Computed values

According to PBEsol, GeSiO₄ [P2₁, monoclinic] (uniaxial strain ∥ [100]: +3%, transverse dimensions constant) has a reciprocal of the direction-averaged inverse hole effective mass of 2.748 m_0, an E(ε) − E(0) of 1.520 meV per atom and a longitudinal stress in uniaxial tension (+) or compression (−) of 1.476 GPa.
According to PET-OMat-S (machine-learned potential), VMnAs [P4/nmm, tetragonal] (biaxially strained by +1.5% in the (100) plane) has an E(ε) − E(0) of 2.820 meV per atom and an avg. in-plane stress (+ = tension) of 2.065 GPa.
At the CHGNet 0.3.0 (machine-learned potential) level, InGaTe₂ [R-3m, rhombohedral] shows a minimum optical phonon frequency ω_min at the Γ point (imaginary modes negative) of -48.49 cm⁻¹.
According to PBEsol, Ti3Se4 [C2/m] has a volume per atom of 19 A^3/atom.
According to r2SCAN+D3(BJ), Al₄Se₃S [P3m1, trigonal] (same cell size and shape as Ga₄Se₃S) has a reciprocal of the direction-averaged inverse hole effective mass of 0.486 m_0.
According to rev-vdW-DF2, Sc₂CH₂ [I-4m2, tetragonal] has a theoretical direct band gap of 1.519 eV.
At the PBE level, cubic KBH4 [F-43m] (+1% uniaxial strain along [110]) (remark: doubtful) shows an electron effective mass m* of 0.70 m_0.
According to r2SCAN+D3(BJ), TaW₃S₈ [Pmm2, orthorhombic] (biaxially strained by -2% in the (010) plane) has a unit cell dimension a of 3.146 Å, a length of lattice vector b of 12.34 Å, a unit-cell edge length c of 5.454 Å, a density of 7.754 g/cm3, a mean NN distance of 2.401 Å and a shortest S nearest-neighbour distance of 2.398 Å.
At the PBE+U level, LaVNbO₆ [C2, monoclinic] shows a volume per atom of 13 A^3/atom.
According to PBEsol, MnPdOSe [Pm, monoclinic] (same cell size and shape as CrPdOSe) has a mean density of states in a window of roughly ±0.4 eV centred on E_F of 0.555 states/eV per atom and a largest local magnetic moment (spin contribution) of 2.976 μ_B.
At the PBEsol level, GeSi6C [Pm] (+3% biaxial strain in the (010) plane, other dimensions held) (remark: doubtful) shows a mean density of states in a window of roughly ±0.2 eV centred on E_F of 0.110 states/eV per atom.
According to PBEsol, Na₆NAs [P-6m2, hexagonal] has a volume per atom of 21 A^3/atom.
At the PBE level, a two-dimensional structure of SbP (remark: doubtful: it includes the strain energy of another functional's geometry) shows an enthalpy of formation of 0.1 eV per atom.
At the optB88-vdW level, CuS [P4₂/mmc, tetragonal] (uniaxial [100] strain of +0.8%) shows a volume per atom of 19 A^3/atom. As measured, unstrained CuS (P63/mmc) has a volume of 17.01 Å³/atom (diffraction).
According to PET-MAD-S 1.6 (machine-learned potential), Cu₁₅Al₄ [P4/mmm, tetragonal] (biaxially strained by -1% in the (001) plane) has an E(ε) − E(0) of 0.927 meV per atom and an avg. in-plane stress (+ = tension) of -1.244 GPa.
According to LDA, a two-dimensional structure of CuNiO₄ has a mean density of states in a window of roughly ±0.2 eV centred on E_F of 0.654 states/eV per atom and a largest local magnetic moment (spin contribution) of 0.000 μ_B.